DFT results

hexagonal uranium diboride [P6/mmm, no. 191] / revPBE / net magnetic moment: 0.00 μB/atom
tetragonal CsAuI3 perovskite [I4/mmm] / revTPSS / volume: 42.0 Å³/atom; vs observed: volume 41.49 Å³/atom (297 K, diffraction)
Ni3Sn-type LaAl3 [P63/mmc] / BEEF-vdW, with its ensemble's spread / formation energy: -0.45 eV/atom; vs observed: formation enthalpy -176 kJ/mol (powder, direct calorimetry)
monoclinic KSb [P21/c, no. 14] / DFT (r2SCAN) / computed least direct gap: 0.95 eV; vs observed: band gap 0.9 eV
half-Heusler titanium nickel stannide [F-43m, no. 216] / AM05 / bulk modulus: 139 GPa; vs observed: bulk modulus 124.9 GPa
NdTe2 [P4/nmm] / r2SCAN0 (remark: 4f levels left out) / computed band gap: 0.00 eV; vs observed: band gap 0.48 eV
cubic BaF2 [Fm-3m] / rVV10 (remark: without LO-TO splitting) / highest zone-center phonon frequency: 247 cm-1; vs observed: highest zone-centre phonon 240.9 cm⁻¹ (fluorite, single crystal, 300 K, Raman spectroscopy)
tetragonal yttrium(III) phosphate, on the r2SCAN structure / QSGW / computed least direct gap: 10.70 eV; vs observed: optical gap 8.55 eV (powder, 7 K, exciton peak in VUV luminescence excitation spectrum)
zinc-blende boron monoarsenide / B3LYP / formation energy: -0.04 eV/atom
RbH2PO4 [I-42d] / hybrid DFT (HSE06) / volume: 13.3 Å³/atom; vs observed: RbH2PO4 (Fdd2): volume 13.04 Å³/atom (diffraction)
monoclinic InKS2 [C2/c, no. 15] / rVV10 / volume: 28.4 Å³/atom; vs observed: volume 27.91 Å³/atom (diffraction)
orthorhombic palladium(II) iodate [Pbca, no. 61], on the r2SCAN+rVV10 structure / G₀W₀@r2SCAN, plus r2SCAN's shift by spin-orbit coupling / computed least direct gap: 2.87 eV
monoclinic BLiO3Sr [P21/c, no. 14] / HSEsol / computed band gap: 6.23 eV; vs observed: BLiO3Sr (P21/c): optical gap 5.81 eV (powder, sol-gel phosphor host, Gd-doped samples studied, diffuse reflectance)
monoclinic Ba2O7Si2Zn [C2/c, no. 15] / RPBE (remark: of the electrons alone, at long wavelengths) / refractive index: 1.76 / birefringence: 0.0268
FeSi-type GaPd / r2SCAN-L / lattice constant a: 4.949 Å; vs observed: a = 4.89 Å (FeSi type)
trigonal bismuth tellurium iodide [P3m1, no. 156], on the r2SCAN+rVV10 structure / G0W0 and the Wannier-Mott model, for the lowest exciton, which may be dark or indirect (remark: with the binding by the Wannier–Mott model) / computed optical gap: 1.80 eV; vs observed: optical gap 0.45 eV (295 K, indirect edge, includes energy of participating phonon, absorption edge)
orthorhombic Ba3Dy2P4S16 [Pbcn, no. 60] / B3LYP (remark: 4f levels left out) / computed least direct gap: 3.87 eV
β-NaFeO2-type zinc germanium dinitride / PBE0 / lattice constant a: 5.450 Å / lattice constant b: 6.434 Å / lattice constant c: 5.182 Å; vs observed: a = 5.454, b = 6.441, c = 5.194 Å (diffraction, on the paper's own axes)
rock-salt calcium monosulfide [Fm-3m, no. 225] / HSE06+D3 / highest phonon at Γ with LO-TO splitting: 367 cm⁻¹ / LO phonon at Γ: 367 cm⁻¹; vs observed: zone-centre LO phonon 342 cm⁻¹
half-Heusler ZrNiSn [F-43m] / r2SCANh / isotropic shear modulus: 84.3 GPa / isotropic Young's modulus: 210 GPa / isotropic Poisson's ratio: 0.243 / elastic constant C11: 265 GPa / elastic constant C12: 71.1 GPa / elastic constant C13: 71.1 GPa; vs observed: shear modulus 85 GPa (half-Heusler, isotropic polycrystal, printed as c44, RUS), Young's modulus 214 GPa (half-Heusler, polycrystal, PECS sintered, RUS), Poisson's ratio 0.249 (half-Heusler, polycrystal, RUS)
CaAlSiN3 [Cc], on the r2SCAN structure / evGW0 / computed least direct gap: 5.94 eV; vs observed: CaAlSiN3 (Cmc21): optical gap 5.3 eV (powder, absorption edge, approximate, diffuse reflection)
RuO2 [Pa-3] / rev-vdW-DF2 / isotropic shear modulus: 154 GPa / isotropic Young's modulus: 394 GPa / isotropic Poisson's ratio: 0.277 / elastic constant C11: 479 GPa / elastic constant C12: 203 GPa / elastic constant C13: 203 GPa
trigonal manganous bromide [P-3m1, no. 164] / SCAN / spin moment of Mn: 4.50 μB; vs observed: ordered moment 5 μB (trigonal, for Mn, 1.35 K)
Zn2MoO4(SeO3) [P21] / DFT-PBEsol / formation energy: -1.52 eV/atom
cubic ytterbium monoarsenide [Fm-3m, no. 225] / r2SCAN0 / volume: 24.9 Å³/atom; vs observed: volume 23.12 Å³/atom (diffraction)
CsCl-type RuSc / r2SCAN+D4 / volume: 16.1 Å³/atom; vs observed: volume 16.43 Å³/atom (diffraction)
CuFeS2 [I-42d] / optB88-vdW / formation energy: -0.44 eV/atom; vs observed: formation enthalpy -190.4 kJ/mol, or -0.4933 eV/atom (tetragonal, 298 K)
orthorhombic caesium hydroxide [Cmc21, no. 36] / r2SCAN+rVV10 / computed band gap: 4.38 eV
hexagonal CRe2 [P63/mmc, no. 194] / revPBE+D3 / elastic constant C33: 999 GPa / elastic constant C44: 275 GPa / elastic constant C66: 270 GPa
monoclinic NiP2 [C2/c] / revPBE / volume: 15.2 Å³/atom; vs observed: volume 14.59 Å³/atom (diffraction)
monoclinic lithium trivanadate [P21/m, no. 11] / HSEsol / formation energy: -2.42 eV/atom
L12 Fe3Pt [Pm-3m] / AM05 (remark: in its own antiferromagnetic order) / net magnetic moment: 0.00 μB/atom; vs observed: saturation moment per atom 2.24 μB (Cu3Au type, 0 K, ordered state)